First-principles data

Within GGA-PBEsol, the Au-Ag-Cu compound Au₂AgCu (space group Fm3̄m) is found to have a DOS within ~0.2 eV of E_F of 0.279 states/eV per atom and an average Fermi velocity of 12.44 10⁵ m/s. Within GFN1-xTB (tight binding), W4Se7Te (space group P3m1) (-3% biaxial strain in the (0001) plane) is found to have a hole eff. mass (directional harmonic avg.) of 0.585 m_e, a strain-induced change in total energy of 22.89 meV atom⁻¹ and a direction-averaged in-plane stress σ_ip (positive for tension) of -6.924 GPa. wurtzite boron nitride ((0001) biaxial strain, ε_∥ = +1.5%, ε_⊥ = 0) was studied in GGA-PBEsol, where its avg. NN distance r_NN equals 1.576 Å, its minimum first-shell distance around N equals 1.576 Å and its distance from N to its farthest first-shell neighbor equals 1.580 Å. Within HSE, hexagonal tungsten silicide (space group P6₂22) (-2% biaxial strain parallel to (112̄0)) is found to have a calculated band gap of 0.35 eV. In experiments on WSi2 (hexagonal, P6222), the band gap is 0.4 eV (film, thermal gap from intrinsic region above 800 K, metastable phase, sheet resistivity vs temperature). Within MACE-MPA-0 (machine-learned potential), the Ti-W-Al compound TiW₂Al (space group Fm3̄m) (remark: doubtful: the cell is unstable against strain in DFT) is found to have an elastic stiffness coefficient c11 of 128.4 GPa, an elastic stiffness coefficient c12 of 182.3 GPa and an elastic stiffness coefficient c44 of 71.35 GPa. Ti4IrAg3 (space group P4/mmm) was studied in GGA-PBEsol, where its average volume per atom equals 16.2 Å3/atom. Within GGA-PBE, C15 NbCr2 (space group Fd-3m) (-2% biaxial strain in the (111) plane) is found to have a DOS within ~0.2 eV of E_F of 1.067 states/eV per atom, a strain-induced change in total energy of 12.11 meV atom⁻¹ and a direction-averaged in-plane stress σ_ip (positive for tension) of -6.864 GPa. 2H-zinc monosulfide (-1% biaxial strain parallel to (0001)) was studied in PET-MAD-S 1.6 (machine-learned potential) (remark: without LO-TO splitting), where its maximum zone-center phonon frequency (no LO-TO splitting) equals 338 cm^-1. Experimentally, unstrained ZnS (F-43m) has a highest zone-centre phonon of 277 cm⁻¹ (Raman scattering at room temperature). Within r²SCAN, gallium monophosphide is found to have a melting point of 1761 K. In the lab, GaP (F-43m) shows a melting point of 1465 °C (sphalerite type, under pressure). the Ga-In compound GaIn₂ (space group P3̄m1) was studied in WC, where its DOS within ~0.2 eV of E_F equals 0.385 states/eV per atom and its average Fermi velocity equals 13.23 10⁵ m/s. Within DFT-LDA, a sheet of hafnium(IV) sulfide is found to have an ionization energy of 6.37 eV. hcp Zn (space group P63/mmc) was studied in PBE+D3(BJ), where its average volume per atom equals 14.1 Å3/atom. Experimentally, it has a volume of 15.21 Å³/atom (diffraction). Within WC, cadmoindite (cadmium thioindate) is found to have a hole eff. mass (directional harmonic avg.) of 0.983 m_e. Measurements on CdIn2S4 (Fd-3m) find a hole mass of 0.3 m_e. A sheet of indium(II) selenide (biaxial in-plane strain ε = -0.75%) was studied in GGA-PBE, where its hole eff. mass (directional harmonic avg.) equals 4.024 m_e, its strain-induced change in total energy equals 0.811 meV atom⁻¹ and its mean normal membrane stress (tension positive) equals -0.484 N/m. CdHgSSe (space group R3m) was studied in PET-MAD-S 1.6 (machine-learned potential), where its average volume per atom equals 27.5 Å3/atom. Within GGA-PBE, the Lu-Co-Ga-Al compound Lu₄CoGa₆Al₆ (space group Im3̄m) is found to have a lattice parameter along the a axis of 8.474 Å.